Calculated properties

Formula; Symmetry; System; Method; Remark; Computed band gap [eV]; measured
Ta₃W₄; I4/mmm, No. 139; -; DFT-r2SCAN; -; 0.0; -
PbAl₂O₄ (lead aluminate); Ama2, No. 40; -; DFT-HSE06; -; 5.3; -
HfO2; P-3m1; -; DD-RSH-CAM with spin-orbit coupling; -; 8.0; HfO2 (phase not stated): band gap 5.8 eV (approximate value)
ordered ZnSe₀.₈S₀.₂; Imm2, No. 44; -; DFT-HSE06; -; 2.6; ZnSe0.8S0.2 (P63mc): band gap 2.84 eV (nanostructure, UV-vis absorption edge)
Sr2CoScAsO3; P4/nmm; -; DFT-HSE06; -; 0.0; -
Pr₄SiSe₃; I4/mmm, No. 139; -; DFT-r2SCAN; 4f levels left out; 0.0; -
K₃BaNb₄O₁₂; Im3̄m, No. 229; -; DFT-r2SCAN; -; 0.0; -
ZnAl2O4 spinel; Fd-3m; -; DFT-HSE06; -; 6.0; -
NaLiTe; Pnma, No. 62; -; PBE0; -; 3.8; -
I-copper tungsten sulfide; -; -; an optimally tuned hybrid with spin-orbit coupling; -; 2.6; band gap 2.1 eV (powder, diffuse reflectance)
RbAu₃Sn₄; P4/mmm, No. 123; -; DFT-r2SCAN; -; 0.0; -
KInSe₂; I4̄2d, No. 122; -; HSE06+D3; -; 2.3; KInSe2 (C2/c): optical gap 2.71 eV (at an unstated temperature, from a Tauc plot of absorption, on a film)
Rb₂Ba(CO₃)₂; R3̄m, No. 166; start: r²SCAN; GW (G0W0@r2SCAN); -; 6.8; -
γ-TiAl; P4/mmm; -; DFT-PBEsol; -; 0.0; TiAl (phase not stated): band gap 0 eV (metallic, no gap)
Rb₂NdAs₅O₁₅; Cc, No. 9; -; DFT-r2SCAN; 4f levels left out; 4.0; -
CdBe₃Te₄; P4̄3m, No. 215; -; DFT-HSE06; -; 2.6; -
BaGa(BO₃)F₂; P6₃/m, No. 176; -; DFT-HSE06; -; 7.2; -
Ca₄AsCl₅; Cmmm, No. 65; -; r2SCANh; -; 2.8; -
NaSi₂N₃; Cmc2₁, No. 36; -; DFT-HSE06; -; 5.8; -
Bi8Te3; R-3m; -; HSE06+D3; -; 0.0; -
CuGa₅Te₈; P4̄2m, No. 111; -; DFT-HSE06; -; 1.0; -
spinel zinc indate; Fd3̄m, No. 227; -; r2SCAN0; -; 4.2; -
ScGa(BO₃)₂; R3̄, No. 148; -; DFT-r2SCAN; -; 5.0; -
α-TiNBr; Pmmn; -; DFT-HSE06; -; 1.6; -